Simulation summary

Compound & Space group & Case & experiment & Functional & Result \\
\hline
Pt2S3Se & - & 2D sheet & - & HSE & a 3.559 Å; b-axis lattice constant 12.32 Å; z_max − z_min of the atomic positions 2.893 Å \\
TiW3 & R-3m & - & - & r²SCAN & a 8.907 Å; cell parameter along the c axis 2.766 Å \\
HfTiF6 & Fm-3m & La substituting for Hf, 1 in 4 & - & GGA-PBEsol & a 8.131 Å; average nearest-neighbor distance at the 6-coordinate dopant site 2.290 Å; atomic volume change ΔΩ/Ω0 -0.161 % \\
Hf2Ni2Zn3 & C2/m & - & - & r²SCAN & a 8.883 Å; b-axis lattice constant 4.041 Å; cell parameter along the c axis 6.224 Å; crystallographic density Dx 10.69 g cm⁻³; mean nearest-neighbor separation 2.493 Å; β (conventional cell) 111.2 deg \\
Mn2Fe3Pt3Ni8 & Pm & - & - & GGA-PBEsol & a 4.417 Å; b-axis lattice constant 5.117 Å; cell parameter along the c axis 8.534 Å \\
BaZnAl3 & - & film, in (100) orientation,, film thickness ~13 Å & - & GGA-PBEsol & a 4.467 Å; b-axis lattice constant 11.21 Å; mean nearest-neighbor separation 2.798 Å; z_max − z_min of the atomic positions 11.55 Å \\
Sc6Sn2O & P-3m1 & - & - & r²SCAN & a 6.323 Å; cell parameter along the c axis 5.151 Å; crystallographic density Dx 4.871 g cm⁻³; mean nearest-neighbor separation 2.427 Å; shortest nearest-neighbor distance 2.222 Å \\
Hf11CdSi8 & I4/m & - & - & r²SCAN & a 9.876 Å; cell parameter along the c axis 7.331 Å \\
Mg6Pd2Zn & P-3m1 & Cd on the Mg site (Cd_Mg) (next to 3 Mg, 3 Pd and 1 Zn), on 1 of 24 sublattice sites & - & r²SCAN & a 4.625 Å; cell parameter along the c axis 8.625 Å; average nearest-neighbor distance at the 7-coordinate dopant site 2.821 Å; atomic volume change ΔΩ/Ω0 0.031 % \\
Sn5S6Se4 & P3m1 & - & - & r2SCAN+D3(BJ) & a 3.727 Å; cell parameter along the c axis 30.29 Å \\
wurtzite-stannite Ag2HgSnSe4 & - & Pb on the Sn site (Pb_Sn), on 1 of 4 sublattice sites & - & r²SCAN & a 8.502 Å; b-axis lattice constant 7.510 Å; cell parameter along the c axis 7.112 Å; average nearest-neighbor distance at the 4-coordinate dopant site 2.675 Å; atomic volume change ΔΩ/Ω0 0.710 % \\
Y6AuSe5 & C2/m & - & - & r²SCAN & a 7.124 Å; b-axis lattice constant 12.32 Å; cell parameter along the c axis 7.107 Å; β (conventional cell) 109.4 deg \\
YB2C & Pbam & - & - & r²SCAN & a 6.730 Å; b-axis lattice constant 6.840 Å; cell parameter along the c axis 3.740 Å \\
Cr4InGeC2 & P-6m2 & Al on the Ge site (Al_Ge), on 1 of 4 sublattice sites & - & r²SCAN & a 2.998 Å \\
BaPt2P3 & P21/c & Pd on the Pt site (Pd_Pt) (site 1 of 3), on 1 of 8 sublattice sites & - & r²SCAN & a 8.392 Å; b-axis lattice constant 5.794 Å; cell parameter along the c axis 11.67 Å; average nearest-neighbor distance at the 4-coordinate dopant site 2.355 Å; atomic volume change ΔΩ/Ω0 0.067 % \\
Ti3MoSi4 & Pmmm & - & - & r²SCAN & a 3.512 Å; b-axis lattice constant 4.369 Å; cell parameter along the c axis 7.505 Å \\
MgTiNi4 & F-43m & - & - & r²SCAN & a 6.671 Å \\
In4SSe2Te3 & Cm & Br on the Te site (Br_Te) (site 1 of 3), on 1 of 9 sublattice sites & - & rVV10 & a 7.300 Å; b-axis lattice constant 4.143 Å; cell parameter along the c axis 19.75 Å; average nearest-neighbor distance at the 6-coordinate dopant site 3.241 Å; atomic volume change ΔΩ/Ω0 -1.116 % \\
Ga6AlAs7 & R3 & - & - & r²SCAN & a 10.61 Å; cell parameter along the c axis 9.817 Å \\
γ-LiFeO2 & I41/amd & - & a = 4.057, c = 8.759 Å (α, ordered tetragonal, annealed at 570 C); LiFeO2 (cubic, Fm-3m): density 4.368 g/cm³ (single crystal) & r²SCAN & a 4.076 Å; cell parameter along the c axis 8.554 Å; crystallographic density Dx 4.431 g cm⁻³; mean nearest-neighbor separation 2.024 Å; shortest nearest-neighbor distance 2.018 Å \\
stannite Ag2CdGeSe4 & - & - & - & r²SCAN & a 5.892 Å; cell parameter along the c axis 12.19 Å \\
manganese aluminum & P4/mmm & - & a = 2.773, c = 3.608 Å (powder, synchrotron X-ray diffraction) & GGA-PBEsol & a 2.729 Å; cell parameter along the c axis 3.428 Å \\
La2Ir2Ni & C2/m & - & - & r²SCAN & a 7.106 Å; b-axis lattice constant 8.653 Å; cell parameter along the c axis 4.277 Å \\
ZrSnS4 & Pmn21 & - & - & r2SCAN+rVV10 & a 3.659 Å; b-axis lattice constant 6.419 Å; cell parameter along the c axis 11.88 Å; crystallographic density Dx 4.024 g cm⁻³; mean nearest-neighbor separation 2.557 Å; mean interlayer distance 5.940 Å \\